DFT results

Task: estimate the GGA-PBE result for Zn2Mg3O5 [R-3m].
Answer: electron effective mass 0.30 m₀

Q: What does GGA-PBEsol give for cubic AgInCs2Cl6?
A: The volume is 28.0 Å³/atom.
Experiment gives AgInCs2Cl6 (Fm-3m) a volume of 28.68 Å³/atom (213 K, diffraction).

Q: What does GGA-PBEsol give for In7Au4Sb [Amm2] (-1.5% uniaxial strain along [010])?
A: The E_strain is 1.114 meV per atom and the uniaxial stress (tension positive) is -1.042 GPa.

Task: estimate the Stillinger-Weber (force field) result for Hg2STe [R3m] (+1.5% uniaxial strain along [11-20]).
Answer: volume 29.1 Å³/atom

Q: What does HSE06@PBE give for cubic double perovskite BiBa2SbO6?
A: The theoretical lowest direct band-gap energy E_dir is 4.003 eV.

Task: estimate the MACE-MPA-0 (machine-learned potential) result for Mn3Fe5 [Im-3m].
Answer: polycrystalline longitudinal sound velocity 5.138 km s⁻¹, polycrystalline transverse sound velocity 3.162 km s⁻¹ and θ_D^el 464.3 K

Task: estimate the GGA-PBE result for Mn2SeTe [R3m] (spins ferromagnetic).
Answer: theoretical band gap E_g 0.00 eV
As measured, Mn2SeTe (alloy, P63mc) has a band gap of 2.7 eV (film, UV-visible optical transmission).

Q: What does GGA-PBEsol give for Al3P2As [P3m1] (-2.4% biaxial strain in the (0001) plane)?
A: The E_strain is 14.22 meV per atom and the avg. in-plane stress (+ = tension) is -4.538 GPa.

Task: estimate the HSE result for a nanosheet of CdCl2 (+2% uniaxial strain in its plane, at right angles to a shortest lattice vector).
Answer: theoretical band gap E_g 5.24 eV

Q: What does PBE+U give for FeInBa3O6 [R-3c]?
A: The magnetic moment per atom is 0.00 Bohr magnetons per atom.

Task: estimate the GGA-PBEsol result for Tl2CaSi2 [P4mm] (-1% biaxial strain in the (110) plane).
Answer: a-axis length 4.476 angstrom, lattice constant c 7.023 angstrom, mass per unit volume 5.960 g/cm³, average nearest-neighbor distance 2.820 angstrom, min. Si–1NN distance 2.734 angstrom and distance from silicon to the furthest atom in its first coordination sphere 3.243 angstrom

Q: What does GGA-PBEsol give for Ni3RuSi8 [Cmmm] (+1% biaxial strain in the (001) plane)?
A: The distance from ruthenium to the furthest atom in its first coordination sphere is 2.410 angstrom and the lattice strain perpendicular to the (001) planes is -0.937 %.

Q: What does GGA-PBEsol give for MoVN2 [P-6m2] (-1% biaxial strain in the (0001) plane)?
A: The lattice strain perpendicular to the (0001) planes is 0.511 %.

Task: estimate the SCAN result for ScYbSi2 [Amm2] (+1.5% biaxial strain in the (100) plane, other dimensions held).
Answer: DOS within ~0.2 eV of E_F 0.541 states/eV per atom and Fermi-surface average of v_F 3.640 10⁵ m/s

Task: estimate the PET-OMat-S (machine-learned potential) result for PdAg3 [I4/mmm] (+1.5% uniaxial strain along [001]).
Answer: E_strain 0.487 meV per atom and uniaxial stress (tension positive) 0.649 GPa

Task: estimate the GGA-PBE result for Bi4AsO4Br [C2/m].
Answer: volume 20.1 Å³/atom